DFT results

Al2AsSb [P-4m2], fixed Ga2AsSb cell; LDA; calculated smallest direct gap 0.567 eV
HfZrO4 [Pmn2_1]; GGA-PBEsol; volume 12.5 Å³/atom
CoNi3Si8 [C2/m], +1% biaxial strain in the (100) plane; GGA-PBEsol; volume 13.0 Å³/atom
Na9Ga4 [Cmcm], under biaxial strain of +3% in the (001) plane; r²SCAN+D4 (remark: doubtful); density of states within about 0.4 eV of the Fermi level 0.358 states/eV per atom
WMoS2Se2 [Pm]; GW (G₀W₀@PBE) (remark: doubtful); calculated smallest direct gap 1.799 eV; vs experiment: WMoS2Se2 (alloy, P63/mmc): optical gap = 1.74 eV (nanostructure, UV-Vis absorbance)
TaVC2 [P4/mmm]; r²SCAN; volume 10.2 Å³/atom
BiSbS3, freestanding sheet; GGA-PBEsol; mean electron effective mass 0.15 m_e
SnSiO4 [P2_1], under biaxial strain of -0.5% in the (010) plane; GGA-PBEsol; mean electron effective mass 0.53 m_e